First-principles data

r²SCAN predicts that Y2ZnO2 (space group I4/mmm) has a bulk modulus of 77 GPa.
r²SCAN gives Be1 Cd1 P4 Zn2 (space group P2$_{1}$) a bulk modulus of 83 GPa.
r2SCAN+U predicts that beta-Li2TiO3 (space group C2/c) has a bulk modulus of 118 GPa.
r2SCAN+rVV10 predicts that Bi1 In1 K1 (space group P4/nmm) has a bulk modulus of 21 GPa.
r²SCAN predicts that Ba6Gd2Te3O18 (space group R-3m) has a bulk modulus of 111 GPa.
r²SCAN predicts that beryllium diphosphide (BeP$_{2}$) (space group P2$_{1}$/c) has a bulk modulus of 87 GPa.
r²SCAN gives Hf1 Ir1 Sn1 (space group P-62m) a bulk modulus of 180 GPa.
r²SCAN predicts that KTa2Co2BiSb2 (space group P3m1) has a bulk modulus of 68 GPa.
r2SCAN+U predicts that O9 Ti2 Zr7 (space group P-62m) has a bulk modulus of 193 GPa.
r2SCAN+U predicts that LaMoO4 (space group C2/c) has a bulk modulus of 131 GPa.
r²SCAN gives hafnium titanate (HfTiO$_{4}$) (space group P2$_{1}$/c) a bulk modulus of 227 GPa. As measured, HfTiO4 (columbite-type (alpha-PbO2), disordered cations, Pbcn) has a bulk modulus of 147 GPa (ceramic, 300 K, high-pressure x-ray diffraction).
r²SCAN predicts that Al1 Cl2 Te2 Y1 (space group P2/c) has a bulk modulus of 11 GPa.